Computed values

According to optB86b-vdW, the (10-10) surface of Ca2SnTe3 (calcium tin telluride) (No. 164) (film 11.6 angstroms in thickness) has a computed lowest direct bandgap of 0.746 eV.

At the r²SCAN level, a two-dimensional (2D) nanosheet of stannous sulfide (SnS) (No. 36) (1-layer slab) shows a computed lowest direct bandgap of 1.961 eV. As measured, bulk SnS (orthorhombic, Pnma) has a smallest direct gap of 1.3 eV.

According to r²SCAN, the (010) surface of trilithium tantalate (Li3TaO4) (No. 12) (film 4.6 angstroms in thickness) has a computed lowest direct bandgap of 1.385 eV. In experiments on bulk Li3TaO4 (alloy, Fm-3m), the smallest direct gap is 4.95 eV (diffuse reflectance).

According to r2SCAN+rVV10, NbLaNaKO5 (100) (No. 129) (film 8.6 angstroms in thickness) has a computed lowest direct bandgap of 3.380 eV.

According to HSE, the (11-20) surface of SrAuP (strontium gold phosphide) (No. 187) (film 6.4 angstroms in thickness) (remark: doubtful) has a computed lowest direct bandgap of 0.230 eV.

According to HSE, the (010) surface of BaCaO2 (Pnma) (7.3 Å film) has a computed lowest direct bandgap of 2.544 eV.

At the TPSS level, a sheet of CdAt2 (P-3m1) (1 layer) shows a computed lowest direct bandgap of 2.181 eV.

At the PBEsol+SOC level, TaMnFeSn intermetallic (No. 216) (remark: doubtful: the gap is so narrow that the bands may be crossed or inverted) shows a computed lowest direct bandgap of 0.113 eV.

At the HLE17 level, a (10-10)-oriented slab of Na3Ba3As2Bi (around 7 Å in thickness, indices relative to the ordered structure's axes, outermost Ba exchanged for Ca) shows a computed lowest direct bandgap of 0.723 eV.

According to HISS, the (100) surface of K2CaSn2S4 (potassium calcium tin sulfide) (No. 12) (film 6.5 angstroms in thickness) has a computed lowest direct bandgap of 2.545 eV.

According to GGA-PBEsol, the (100) surface of Ga2Al3As3Sb2 (Imm2) (8.3 Å film) has a computed lowest direct bandgap of 0.800 eV.

According to HSE, the (10-10) surface of LiLaAg2P2 (P-3m1) (3.7 Å film) (remark: doubtful: the gap is so narrow that the bands may be crossed or inverted) has a computed lowest direct bandgap of 0.509 eV.

According to r²SCAN, silver metaborate (AgBO2) (No. 15) has a computed lowest direct bandgap of 2.059 eV.

According to DFT-LDA, the (110) surface of PbBiO2Cl (Cmcm) (5.1 Å film) has a computed lowest direct bandgap of 2.768 eV. Measurements on PbBiO2Cl (Cmcm) find an optical gap of 2.45 eV (at an unstated temperature, by diffuse reflectance, on a powder).

According to r²SCAN, a two-dimensional (2D) nanosheet of Ti2Hf3S5Se5 (No. 8) (thickness of 2 layers) has a computed lowest direct bandgap of 0.321 eV.

According to HSE, SnPb4SeTe4 (110) (No. 107) (film 9.5 angstroms in thickness) has a computed lowest direct bandgap of 1.016 eV.

At the HISS level, Na2MgSnSe4 (sodium magnesium tin selenide) (No. 82) shows a computed lowest direct bandgap of 3.063 eV.

At the HSE level, ZnAcAsO (No. 129) shows a computed lowest direct bandgap of 1.176 eV.

At the HSE level, the (001) surface of KTcO3 (potassium technetium oxide) (No. 11) (film 13.0 angstroms in thickness) shows a computed lowest direct bandgap of 2.588 eV.

According to HISS, the (010) surface of Cs2PdSb2 (cesium palladium antimonide) (No. 63) (film 22.6 angstroms in thickness) has a computed lowest direct bandgap of 1.668 eV.

At the HSE06+D3(BJ) level, a sheet of GeP (R-3m) (2 layers) shows a computed lowest direct bandgap of 2.345 eV. When bulk GeP (C2/m) is measured, the band gap is 0.9 eV.

At the HSE level, the (100) surface of BeHg3S4 (beryllium mercury sulfide) (No. 121) (film 14.0 angstroms in thickness) shows a computed lowest direct bandgap of 1.467 eV.

At the HISS level, AcBr2I (001) (No. 63) (film 9.5 angstroms in thickness) shows a computed lowest direct bandgap of 4.677 eV.

At the mBEEF level, Ge4Se3Te (No. 11) shows a computed lowest direct bandgap of 0.939 eV.

At the HSEsol+SOC level, AuLa2P2O (110) (No. 12) (film 8.0 angstroms in thickness) shows a computed lowest direct bandgap of 0.962 eV.

At the GGA-PBEsol level, scheelite-type caesium pertechnetate shows a computed lowest direct bandgap of 3.667 eV.

According to HSE, the (010) surface of LuYO4 (Cm) (9.1 Å film) has a computed lowest direct bandgap of 3.796 eV.

At the HSE level, a (001) film of CsHg2GaSe4 (about 9 Å thick (on the ordered crystal's own axes), with Zn for the outermost Hg) shows a computed lowest direct bandgap of 2.705 eV.

At the HISS level, Al2In3As3Sb2 (No. 44) shows a computed lowest direct bandgap of 1.159 eV and a hole conductivity effective mass (directional harmonic mean) of 0.175 mₑ.

At the GW (G₀W₀@r2SCAN) level, WMoO6 (tungsten molybdenum oxide) (No. 6) shows a computed lowest direct bandgap of 3.878 eV.

According to HSE, the (100) surface of bismuth oxysulphide (Bi2O2S) (No. 58) (film 7.6 angstroms in thickness) has a computed lowest direct bandgap of 2.616 eV.

According to HISS, the (11-20) surface of potassium metatantalate (KTaO3) (No. 148) (film 5.4 angstroms in thickness) has a computed lowest direct bandgap of 6.598 eV. Experimentally, bulk KTaO3 (Pm-3m) has a smallest direct gap of 4.15 eV (295 K, spectroscopic ellipsometry).